DFT results

1. BiAl3As2O12 (space group C2, monoclinic): PBE0@PBE calculated smallest direct gap 4.264 eV
2. gallium(II) sulfide (GaS), nanosheet: LDA calculated smallest direct gap 2.503 eV
3. Pb3GaPO7 (space group P63mc): GGA-PBE calculated smallest direct gap 2.570 eV
4. germanium tetrafluoride (GeF4) (space group I4/mmm, tetragonal): HSEsol calculated smallest direct gap 6.187 eV
5. AlGaN2 (space group Pmn21, orthorhombic), under 4 GPa pressure: TPSS calculated smallest direct gap 2.926 eV
6. monoclinic AlNbO4 (space group C2/m), +4.5% biaxial strain in the (100) plane, other dimensions held: HSE06@PBE calculated smallest direct gap 5.557 eV
7. α-cesium chloride: LDA+SOC calculated smallest direct gap 4.975 eV; vs measured: band gap = 8.3 eV
8. Hf2SrBaO6 (space group P4/mmm, tetragonal): HSE06@PBE calculated smallest direct gap 5.543 eV
9. SnZrSe4 (space group P-3m1, trigonal), at the lattice parameters of ZrSnS4: r²SCAN+D3(BJ) calculated smallest direct gap 1.044 eV
10. GeSiO4 (space group Fmmm): HSE06@PBE calculated smallest direct gap 5.814 eV
11. perovskite lanthanum lutetium oxide, -3% uniaxial deformation along [010]: GGA-PBE calculated smallest direct gap 4.421 eV; vs measured: LaLuO3 (Pnma): optical gap = 5.6 eV (at an unstated temperature, on a single crystal)
12. Ga3AlN4 (space group Cm), +1.5% uniaxial strain along [001]: GGA-PBEsol calculated smallest direct gap 2.304 eV; vs measured: Ga3AlN4 (alloy, P63mc): band gap = 3.95 eV (film, 106 nm, 300 K, spectroscopic ellipsometry)
13. Al2AsP (space group P-4m2), -1.5% uniaxial strain along [001]: GGA-PBE calculated smallest direct gap 1.329 eV
14. BiSnSbTe4, nanosheet, -1.5% in-plane biaxial strain: PBE0@PBE calculated smallest direct gap 1.597 eV
15. Zn3Mg5O8 (space group R3m, rhombohedral): GGA-PBEsol calculated smallest direct gap 2.369 eV
16. Ga3Al5N8 (space group P3m1), P3m1 order with 38% unlike pairs: HSE06@PBE calculated smallest direct gap 4.377 eV